## Ag2Cu3F8 (space group C2/m, No. 12), (1 1 0) face, 5.1-Å-thick slab
r2SCAN results
ionization potential: 6.47 eV

## 1T-SnSe2 (space group P-3m1, No. 164), palladium replacing tin, substituted fraction x = 1/9
LDA results
theoretical widest gap near the Fermi level: 0.595 eV
theoretical gap between filled and empty levels: 0.595 eV
lab value: undoped SnSe2 (P-3m1): optical gap = 1.21 eV (300 K, piezoreflectance)

## Fe13Ge3 (space group Pm-3m, No. 221), beryllium replacing iron (site 1 of 4), substituted fraction x = 1/26
PBEsol results
density of states within about 0.4 eV of the Fermi level: 1.002 states/eV per atom
spin polarisation near the Fermi level: -14.78 %
largest spin moment on one atom: 2.494 μB

## SrAg2Te2 (space group C2/c, No. 15), (0 1 0) face, 8.8-Å-thick slab
optPBE-vdW results
electron affinity: 3.00 eV